First-principles data

Formula  Space group  System  Theory  Remark  Result  observed
Ru4O9  #15  -  r²SCAN  -  V/N 10.5 Å^3/atom  -
(C6H16O3N2)Cl2·H2O  #1  -  r²SCAN+rVV10  -  modulus of elasticity in shear 8 GPa; tensile modulus 21 GPa  -
CaBi(PO4)Cl2  #5  -  r²SCAN+rVV10  -  crystallographic density Dx 4.36 g cm⁻³; E_coh per atom 4.82 eV/atom  -
LiTmTa5  P4/nmm  -  r²SCAN  -  V/N 20.0 Å^3/atom  -
Co2Si  #140  -  r²SCAN  -  largest local moment 1.28 Bohr magnetons; μ_0M_s 0.00 T; magnitude of the spin polarisation P at the Fermi energy 0.00 %; ferromagnetic stabilization energy relative to the lowest competing magnetic order -19.4 meV per magnetic atom  -
CuPt2ScO6  #3  -  r²SCAN  -  V/N 11.2 Å^3/atom  -
BaAu2GeS4  #20  -  r²SCAN  -  heat of formation -0.89 eV/atom  -
UTi (012) surface  #51  -  GGA-PBEsol  -  specific surface energy 2.43 J/m2  -
LiHfPtAl  #186  -  r²SCAN  -  crystallographic density Dx 10.21 g cm⁻³; formation energy ΔEcp relative to the most competing phases 202 meV/atom; E_coh per atom 5.07 eV/atom; total DOS at the Fermi energy 0.36 per eV per atom  -
WRh  #51  spin-restricted  r²SCAN  -  crystallographic density Dx 16.29 g cm⁻³; E_coh per atom 6.85 eV/atom; total DOS at the Fermi energy 0.689 per eV per atom  -
AgF2  #92  -  HSE  -  calculated bandgap energy 2.58 eV  AgF2 (alpha-AgF2, Pbca): band gap 2.2 eV (ceramic, spectroscopic ellipsometry)
Fe3CoSi4  #146  double counting: fixed, bands: r2scan, kelvin: 600  r²SCAN+DMFT at 600 K with a fixed double counting, paramagnetic  -  energy gap from paramagnetic DMFT 0.0 eV; ratio of the DMFT effective mass to the band mass 1.50; Sommerfeld parameter γ per f.u. in dynamical mean-field theory (DMFT) 31.5 mJ/(mol K²); DMFT long-time local moment along one axis in the paramagnetic state, maximum over sites 0.30 Bohr magnetons; maximum instantaneous local moment along a single axis (DMFT) 1.59 Bohr magnetons  -
NbV5Au2 (201) surface  #115  -  r²SCAN  -  specific surface energy 2.26 J/m2  -
W26S53  #1  -  r²SCAN+D4  -  modulus of elasticity in shear 33 GPa; tensile modulus 82 GPa  -
Pb2ScOsO6  R3  -  r²SCAN  -  largest local moment 1.35 Bohr magnetons; μ_0M_s 0.00 T; ferromagnetic stabilization energy relative to the lowest competing magnetic order -31 meV per magnetic atom  -
trigonal V6C5  -  -  r²SCAN  -  bulk elastic modulus 251 GPa  -
V3Te2Se  #59  -  r²SCAN+rVV10  -  calculated direct gap Eg^dir 0.93 eV  -
CuInSn2SiN4  #9  -  r²SCAN+rVV10  -  V/N 15.0 Å^3/atom  -
Ni3MnFeGaO8 (01-12) surface  #160  -  r²SCAN+U  may be polar  specific surface energy 1.55 J/m2  -
Fe2RuAl3  #123  -  r²SCAN  -  heat of formation -0.39 eV/atom  -
rock-salt MgSe  #225  -  DD-RSH-CAM with spin-orbit coupling  -  offset of the lowest direct gap above the band gap calculated with DD-RSH-CAM 0.94 eV  -
BiInNbTe5  #143  -  r²SCAN+rVV10  -  crystallographic density Dx 6.74 g cm⁻³; formation energy ΔEcp relative to the most competing phases 54 meV/atom; E_coh per atom 3.43 eV/atom; total DOS at the Fermi energy 0.29 per eV per atom  -
Y2SnSe4  Pmm2  -  r²SCAN+rVV10  -  net magnetic moment μ 0.00 μB/atom  -
Mn3Fe8O16  #3  -  r²SCAN+U  -  modulus of elasticity in shear 63 GPa; tensile modulus 169 GPa  -
CaTiInSi2  #36  -  r²SCAN  -  V/N 20.7 Å^3/atom  -
Nb7C2  I4/mmm  -  r²SCAN  -  crystallographic density Dx 8.15 g cm⁻³; formation energy ΔEcp relative to the most competing phases 99 meV/atom; E_coh per atom 6.99 eV/atom; total DOS at the Fermi energy 0.65 per eV per atom  -
MnTe  #129  -  r²SCAN+rVV10  -  V/N 28.8 Å^3/atom  MnTe (P63/mmc): volume 25.25 Å³/atom (diffraction)
TiV2Pd9 (20-21) surface  #164  -  r²SCAN  -  specific surface energy 1.66 J/m2  -
FePd6Pt  #225  double counting: fixed, bands: r2scan, kelvin: 600  r²SCAN+DMFT at 600 K with a fixed double counting, paramagnetic  -  energy gap from paramagnetic DMFT 0.0 eV; DMFT long-time local moment along one axis in the paramagnetic state, maximum over sites 3.16 Bohr magnetons; maximum instantaneous local moment along a single axis (DMFT) 3.25 Bohr magnetons  -
Li3CaCuS3  #160  -  r²SCAN  -  net magnetic moment μ 0.00 μB/atom  -
Sc3NbN4  #164  -  r²SCAN  -  crystallographic density Dx 5.34 g cm⁻³; formation energy ΔEcp relative to the most competing phases 1 meV/atom; E_coh per atom 6.73 eV/atom; total DOS at the Fermi energy 0.07 per eV per atom  -
half-Heusler YNiSb  -  -  r²SCAN  -  ΔE (ZrBeSi-type phase − this phase) 91 meV/atom  -